crystal & symmetry & case & method & remark & result & observed \\
\hline
GeSb2S4 & - & isolated sheet & PW91 & doubtful & ionisation energy 5.14 eV & - \\
Na2BaNI & #123 & - & GGA-PBEsol & - & electronic density of states near the Fermi level (within about 0.2 eV) 0.314 states/eV per atom; arithmetic mean of the Voigt and Reuss shear moduli 22.05 GPa; Young's modulus E in the Hill approximation 53.72 GPa; single-crystal elastic constant C11 53.75 GPa; single-crystal elastic constant C12 24.87 GPa; single-crystal elastic constant C13 11.96 GPa & - \\
1T-PtTe2 & - & +3% uniaxial strain along [0001] & r²SCAN+rVV10 & - & electronic density of states near the Fermi level (within about 0.2 eV) 0.388 states/eV per atom; ⟨vF⟩ 5.274 10⁵ m/s; E_strain 1.735 meV atom⁻¹; applied uniaxial stress (σ > 0 for tension) 0.767 GPa & - \\
TiZr2NbSi4 & #47 & - & GGA-PBE & - & formation energy -0.48 eV/atom & - \\
Sc3Al2N5 & #12 & -3% biaxial strain in the (100) plane & GGA-PBEsol & doubtful: the gap is so narrow that the bands may be inverted & hole eff. mass (directional harmonic avg.) 0.413 m₀ & - \\
MoTi3V2N6 & #25 & - & WC & doubtful: it includes the strain energy of another functional's geometry & formation energy -1.36 eV/atom & - \\
InN & - & - & PET-OMat-S+D3(BJ) (machine-learned potential) & without LO-TO splitting & highest phonon wavenumber at q = 0 (without LO–TO splitting) 555 cm^-1 & InN (F-43m): highest zone-centre phonon = 457 cm⁻¹ (film, Raman scattering) \\
B1 AlN & - & - & GGA-PBEsol & - & isotropic Poisson ratio (VRH) 0.164; speed of sound (longitudinal, polycrystalline) 11.75 km/s; speed of sound (shear waves, polycrystal) 7.451 km/s; Debye temperature derived from elastic moduli 1206 K & AlN (P63mc): Poisson's ratio = 0.25 (ceramic, 298 K), longitudinal speed of sound = 11 km/s, transverse speed of sound = 6.396 km/s (single crystal, average of measured single-crystal elastic constants), Debye temperature = 950 K \\